Calculated properties

With r²SCAN+D3(BJ), we obtain for niobium(IV) sulfide [R-3m] a volume of 20 A^3/atom.
With SCAN, we obtain for Sr2InTaO6 (strontium indium tantalum oxide) [Fm-3m] a volume of 14 A^3/atom. As measured, Sr2InTaO6 (Fm-3m) has a volume of 13.84 Å³/atom (diffraction).